Computed values

With GGA-PBEsol, we obtain for the Ti-Pd-Ni-Ga compound TiPdNiGa (F4̄3m, No. 216) a volume of 13.6 Å³ per atom.
With r²SCAN, we obtain for GeHfO₄ (C222₁, No. 20) a volume of 25.2 Å³ per atom. Experiment gives GeHfO4 (I41/a) a volume of 10.34 Å³/atom (diffraction).
Calculations on the Ba-Sr-Ca-Mg compound Ba₂SrCa₇Mg₂ (I4mm, No. 107) with GGA-PBEsol yield a volume of 41.1 Å³ per atom.
Calculations on Al₂Ga₃N₄P (Cm, No. 8) (+2% biaxial strain parallel to (010)) with r²SCAN yield a volume of 12.8 Å³ per atom.
With DFT-LDA, we obtain for Al₄NP₂As (Pmm2, No. 25) (under uniaxial strain of -1% in the [001] direction) a volume of 17.4 Å³ per atom.
Calculations on gold mercury gallium sulfide (AuHg₂GaS₄) (I4̄2m, No. 121) with BLYP yield a volume of 26.4 Å³ per atom.
Calculations on Si₅C₂Ge₃ (R3m, No. 160) (pressure: 4 GPa) with HSE12s yield a volume of 15.9 Å³ per atom.
With PET-OMAD-S (machine-learned potential), we obtain for Cd₂GeSiAs₄ (I4̄, No. 82) (pressure: 6 GPa) a volume of 22.5 Å³ per atom.
With HSE, we obtain for tungsten niobium carbide (W₃NbC₄) (Amm2, No. 38) a volume of 10.5 Å³ per atom.
With GGA-PBEsol, we obtain for Zn₂Be₃Se₂Te₃ (R3m, No. 160) a volume of 22.2 Å³ per atom.
Calculations on aluminum gallium selenide (AlGaSe₅) (I4̄, No. 82) with HSE yield a volume of 25.4 Å³ per atom.
Calculations on the Ti-Ta-Nb-Ir compound TiTaNbIr (F4̄3m, No. 216) (-1.5% biaxial strain parallel to (001)) with r²SCAN yield a volume of 15.9 Å³ per atom.
Calculations on lithium strontium phosphide (LiSrP) (P6̄m2, No. 187) with r²SCAN yield a volume of 22.5 Å³ per atom.
Calculations on scandium yttrium lutetium oxide (ScY₂LuO₆) (P3m1, No. 156) with r²SCAN yield a volume of 12.7 Å³ per atom.
Calculations on MgAlGaSnAs4 (I-4) (at 2 GPa) with PBEsol+D3(BJ) yield a volume of 23.7 Å³ per atom.
Calculations on the Zr-Ti-Pd compound ZrTiPd (P4/nmm, No. 129) (-1.6% biaxial strain parallel to (001)) with EAM (force field) (remark: doubtful: it relaxed to a cell whose proportions differ from the given one's by over 8%) yield a volume of 19.0 Å³ per atom.
Calculations on Y₃PS₂ (P3̄m1, No. 164) with GGA-PBEsol yield a volume of 20.9 Å³ per atom.
Calculations on the Ga-Al-Bi compound GaAl₃Bi₄ (P4̄m2, No. 115) with GGA-PBEsol yield a volume of 32.0 Å³ per atom.
Calculations on Fe₂BaPAs (I4mm, No. 107) (under uniaxial strain of +1.5% in the [100] direction) with HSE yield a volume of 18.3 Å³ per atom.
Calculations on potassium gallium silicide (KGaSi) (P6̄m2, No. 187) with r2SCAN+D4 yield a volume of 26.7 Å³ per atom.
With HISS, we obtain for the Mo-Ni-Cu compound MoNiCu₂ (P4mm, No. 99) a volume of 12.3 Å³ per atom.
Calculations on Ge₇Si₃C₄ (R3m, No. 160) with rev-vdW-DF2 yield a volume of 16.3 Å³ per atom.
Calculations on LaGa2 (Fd-3m) with PET-OMat-S (machine-learned potential) yield a volume of 22.1 Å³ per atom. In experiments on LaGa2 (P6/mmm), the volume is 23.79 Å³/atom (diffraction).
Calculations on Al₄In₄NAs₇ (R3m, No. 160) (pressure: 1 GPa) with r²SCAN yield a volume of 23.5 Å³ per atom.